DFT results

compound & space group & case & theory & remark & calculated band-gap energy [eV] & lab value \\
\hline
Zn₂SnGeAs₄ & I4̄ & 1 + 1 superlattice & GW (G0W0 from HSE06) & doubtful: a label or description may not fit the structure that was computed & 1.02 & - \\
CoNiSi2 & Pmm2 & 1 + 1 superlattice & DFT (LDA) & - & 0.00 & - \\
Au6CuPdIn2 & P3m1 & 1 + 1 superlattice & optB86b-vdW & - & 0.00 & - \\
Sr₃MgSe₂S₂ & P4mm & 4 + 4 superlattice & GLLB-SC & - & 4.10 & - \\
Y3Sc3Zn2N2 & R-3m & 2 + 2 superlattice & optB88-vdW & - & 0.00 & - \\
VAu₂ & Immm & - & vdW-DF-cx & - & 0.00 & - \\
MoPt₂ & Immm & - & PBEsol+DMFT & - & 0.00 & - \\
LiCo2Si & Fm-3m & - & LDA (VWN) & - & 0.00 & - \\
CuPt-ordered InGaAs2 & R3m & - & DFT-HSE06 & - & 0.47 & Ga0.5In0.5As (alloy, F-43m): band gap = 0.75 eV \\
KBaP & F4̄3m & - & MS2 & - & 1.50 & - \\
Ni & Fm3̄m & - & GW (G0W0 from PBEsol) & - & 0.00 & band gap = 0 eV (a metal, no gap) \\
ZrTiSi2O8 & I-4m2 & 1 + 1 superlattice & GLLB-SC & - & 4.73 & - \\
Mg4CoCu3 & P4/mmm & - & PBEsol+SOC & - & 0.00 & - \\
zinc-blende GaN & F-43m & - & LAK & - & 2.34 & band gap = 3.23 eV (cubic, 300 K) \\
ordered Ba₀.₅Sr₀.₅At₂ & P3̄m1 & 2 + 2 superlattice & HSE06+D3 & - & 3.78 & - \\
ZrTl₆ & Fm3̄m & - & DFT-HSE06 & - & 0.00 & - \\
half-Heusler TmPdSb & - & - & HSE12 & doubtful: the run may have ended in a false, metastable or unconverged electronic or spin state & 0.00 & band gap = 0.09 eV (single crystal, Arrhenius fit of resistivity) \\
ZrTiMn₂Co₂ & Imm2 & 1 + 1 superlattice & BLYP & - & 0.00 & - \\
rock-salt MgSe & - & - & DFT-HSE06 & - & 2.71 & MgSe (zinc blende, F-43m): band gap = 4.05 eV (300 K) \\
Pt₁₀InPb & Pmmm & - & SOGGA & - & 0.00 & - \\
InBi & P4/nmm & - & DFT-HSE06 & - & 0.00 & - \\
HfBiSb & P4/nmm & 1 + 1 superlattice & DFT-r2SCAN & - & 0.00 & - \\
bcc Au & - & - & PBEsol+D3 & - & 0.00 & Au (Fm-3m): band gap = 0 eV (a metal, no gap) \\
In₂Ga₂P₂AsSb & C2 & 3 + 3 superlattice & DFT-HSE06 & - & 1.01 & - \\
CaCuBi & F4̄3m & - & r2SCAN-L & - & 0.00 & - \\
TlInSb₄ & P6/mmm & 1 + 1 superlattice & TPSS & - & 0.00 & - \\
MnPtSe₂S₂ & Cm & 1 + 1 superlattice & DFT-HSE06 & - & 0.00 & - \\
lautite (CuAsS) & Pnma & - & MS2 & - & 0.00 & - \\
YNi2Sb & P63/mmc & - & MS-PBEl & - & 0.00 & - \\
SnAt₂ & - & two-dimensional crystal, two layers, turned 180°, At over Sn & DFT-HSE06 & - & 1.95 & - \\
wurtzite-derived Mg₂PN₃ & - & - & DFT (LDA) & - & 3.82 & band gap = 5.0 eV (powder, diffuse reflectance) \\
W3Sn & Pm-3n & - & DFT-PBEsol & - & 0.00 & - \\